DFT results

rhombohedral Al2PSb (space group R3m, No. 160) by revPBE → mean atomic volume 25.7 Å^3/atom
AlCu (space group P4/mmm), +1% biaxial strain in the (110) plane by PET-OMAD-S (machine-learned potential) (remark: doubtful: it relaxed to a cell whose proportions differ from the given one's by over 8%) → mean atomic volume 13.2 Å^3/atom [measured: unstrained AlCu (C2/m): volume 14.03 Å³/atom (diffraction)]
orthorhombic Cd3CTe (space group Pmmm, No. 47) by RPBE → mean atomic volume 24.5 Å^3/atom
tetragonal SrFI (space group P4/nmm, No. 129) by r²SCAN → mean atomic volume 27.6 Å^3/atom
HfZr3C4 (space group C2/m), -1.5% biaxial strain in the (010) plane by GGA-PBE → mean atomic volume 12.7 Å^3/atom
monoclinic NiCoGeSi (space group P21, No. 4), biaxially strained by -1.5% in the (010) plane by GGA-PBE → mean atomic volume 11.8 Å^3/atom
tetragonal LiCs2SbI6 (space group P4/mmm, No. 123) by PET-OMat-S (machine-learned potential) → mean atomic volume 46.1 Å^3/atom
cubic AgK2SbBr6 (space group Fm-3m, No. 225), P = 4 GPa by r²SCAN → mean atomic volume 30.7 Å^3/atom
BaSr2Sn3O9 (space group P4/mmm) by SevenNet-l3i5 (machine-learned potential) → mean atomic volume 14.2 Å^3/atom
monoclinic In2Sc2YN5 (space group Cm, No. 8), biaxially strained by -2% in the (001) plane by GGA-PBE → mean atomic volume 12.5 Å^3/atom
monoclinic ScLuSi2O7 (space group C2, No. 5), C2 site ordering, fraction of unlike pairs = 100% by r²SCAN → mean atomic volume 12.0 Å^3/atom
WMoSe4 (space group P-3m1) by rev-vdW-DF2 → mean atomic volume 20.6 Å^3/atom